First-principles data

| Formula | Symmetry | Case | Functional | Result | measured |
|---|---|---|---|---|---|
| CuAu-ordered Ga₂AsP | P-4m2 | +3% biaxial strain parallel to (001), zero out-of-plane strain | GW (G0W0@PBE) | theoretical direct band gap 0.707 eV | GaP0.5As0.5 (alloy, F-43m): smallest direct gap 2.04 eV (polycrystal, 1e+17 carriers per cm³, 300 K, electroreflectance) |
| cubic NaTaO3 | Pm-3m | +1% biaxial strain in the (001) plane | r²SCAN | theoretical E_gap 2.69 eV | unstrained NaTaO3 (Pnma): optical gap 4.0 eV (at room temperature, from the onset of optical absorption) |
| AuTe₂I | Pmma | -1.2% biaxial strain parallel to (001) | PET-OMat-S (machine-learned potential) | total energy per atom referenced to zero strain 1.703 meV/atom; average of the two in-plane principal stresses (tension taken as positive) -0.714 GPa | - |
| cubic cesium antimonide | - | uniaxial strain ε = -1.2% along [110] | HSE06@PBE | theoretical direct band gap 1.796 eV | unstrained Cs3Sb (alloy, Fd-3m): band gap 1.6 eV (300 K) |